DFT results

- Ta₅Se₄ (#87): GAM density of states within about 0.2 eV of the Fermi level 0.560 states/eV per atom
- Au4Ni (I4/mmm), on the lattice of Pd4Ni: PBEsol density of states within about 0.2 eV of the Fermi level 0.452 states/eV per atom
- Ta₂Se₃ (#11), ε_[100] = +0.5%, uniaxial: PBEsol density of states within about 0.2 eV of the Fermi level 0.376 states/eV per atom, energy relative to the unstrained cell 0.160 meV/atom, uniaxial stress, positive in tension 0.580 GPa
- CoSe₂ (#12), under an applied pressure of 3 GPa: HISS density of states within about 0.2 eV of the Fermi level 0.141 states/eV per atom
- MgAg5Zn2 (I4/mmm): LDA (remark: doubtful: the k-mesh, or the interpolation on it, may be too coarse) density of states within about 0.2 eV of the Fermi level 0.297 states/eV per atom
- Hf₂Ti₂IrCu (#123), -2.4% (001) biaxial strain: r²SCAN+SOC density of states within about 0.2 eV of the Fermi level 0.432 states/eV per atom, energy relative to the unstrained cell 13.67 meV/atom, mean in-plane stress, positive in tension -5.517 GPa
- MoCr₄In (#216): HSEsol density of states within about 0.2 eV of the Fermi level 0.411 states/eV per atom, shear modulus (Hill average) 109.3 GPa, Young's modulus (Hill average) 287.6 GPa, elastic constant C11 378.3 GPa, elastic constant C12 199.8 GPa, elastic constant C44 125.2 GPa
- V₂ZrCo₃ (#123): HSEsol density of states within about 0.2 eV of the Fermi level 0.385 states/eV per atom, spin polarisation near the Fermi level 21.27 %, largest spin moment on one atom 1.805 μB
- MnFe₂Ga (#123): r2SCAN density of states within about 0.2 eV of the Fermi level 0.558 states/eV per atom, mean Fermi velocity 2.649 10⁵ m/s, spin polarisation near the Fermi level -66.79 %, largest spin moment on one atom 3.220 μB
- Pt2CuAl4 (C2/m): MS-B86bl density of states within about 0.2 eV of the Fermi level 0.295 states/eV per atom
- Ga₄NAs₃ (#8): LDA density of states within about 0.2 eV of the Fermi level 0.054 states/eV per atom
- Rh2Pd3 (R-3m), +1.6% uniaxial strain along [1-100]: WC density of states within about 0.2 eV of the Fermi level 1.691 states/eV per atom
- Hf₈Mo (#139): GAM density of states within about 0.2 eV of the Fermi level 1.646 states/eV per atom
- NbMoAgAl₅ (#25): BEEF-vdW density of states within about 0.2 eV of the Fermi level 0.358 states/eV per atom
- Co4Cu (I4/m), on the lattice of Ir4Cu: MVS density of states within about 0.2 eV of the Fermi level 1.099 states/eV per atom, spin polarisation near the Fermi level -75.50 %, largest spin moment on one atom 2.141 μB
- CrFe₂Ni₅ (#139), -3% (001) biaxial strain: PBEsol+SOC (remark: doubtful) density of states within about 0.2 eV of the Fermi level 0.943 states/eV per atom, largest spin moment on one atom 2.380 μB, largest orbital moment on one atom, in size 0.056 μB
- PdAl₃Bi₃ (#107), lattice fixed to that of PdIn₃Bi₃: LDA (remark: doubtful: a control may not isolate what it is meant to, or may not be quite as described) density of states within about 0.2 eV of the Fermi level 0.576 states/eV per atom
- Pt2Mo-type VNi2 (Immm), +2.4% biaxial strain in the (001) plane: optB86b-vdW density of states within about 0.2 eV of the Fermi level 0.933 states/eV per atom, mean Fermi velocity 3.307 10⁵ m/s
- W₃Cr₂ (#123): mBEEF density of states within about 0.2 eV of the Fermi level 0.434 states/eV per atom
- V5Se2 (I4/mmm): vdW-DF density of states within about 0.2 eV of the Fermi level 0.969 states/eV per atom
- Sc₂Ir (#140): PBEsol density of states within about 0.2 eV of the Fermi level 1.171 states/eV per atom
- BaNbP₂ (#166): OFR2 density of states within about 0.2 eV of the Fermi level 0.642 states/eV per atom, mean Fermi velocity 3.530 10⁵ m/s
- Ti₃Cu₄ (#139): PBEsol+SOC density of states within about 0.2 eV of the Fermi level 0.522 states/eV per atom, largest spin moment on one atom 0.288 μB, largest orbital moment on one atom, in size 0.003 μB [measured: ordered moment 0.17 μB (single crystal, for Ti, 5 K, single-crystal neutron diffraction)]
- BaPdIrSi₂ (#119): SCAN+rVV10 density of states within about 0.2 eV of the Fermi level 0.518 states/eV per atom
- TaTi3C2Si2 (Pmm2): OFR2 (remark: doubtful: the average over energy may be far from the value at the Fermi level itself, and can even change the other way) density of states within about 0.2 eV of the Fermi level 0.530 states/eV per atom
- Ni₅GaSe₂ (#139), -1% (001) biaxial strain: TASK density of states within about 0.2 eV of the Fermi level 0.489 states/eV per atom
- B20 PtAl (#198): WC density of states within about 0.2 eV of the Fermi level 0.210 states/eV per atom
- RbIrBiO₆ (#149): r2SCAN density of states within about 0.2 eV of the Fermi level 0.383 states/eV per atom, spin polarisation near the Fermi level 71.66 %, largest spin moment on one atom 1.293 μB
- La₆InGe₂ (#189): r²SCAN+SOC density of states within about 0.2 eV of the Fermi level 0.909 states/eV per atom
- Ta₂IrAl₅ (#12), ε_[010] = +3.6%, uniaxial: PBEsol density of states within about 0.2 eV of the Fermi level 0.555 states/eV per atom, energy relative to the unstrained cell 12.33 meV/atom, uniaxial stress, positive in tension 6.701 GPa
- 1T-TiS₂ (#164), ε_[0001] = -1%, uniaxial: GFN1-xTB (tight binding) (remark: doubtful: it relaxed to a cell whose proportions differ from the given one's by over 8%) density of states within about 0.2 eV of the Fermi level 1.705 states/eV per atom, mean Fermi velocity 0.516 10⁵ m/s, energy relative to the unstrained cell 0.611 meV/atom, uniaxial stress, positive in tension -0.685 GPa
- Zr₃WSe₆ (#148): r2SCAN density of states within about 0.2 eV of the Fermi level 0.539 states/eV per atom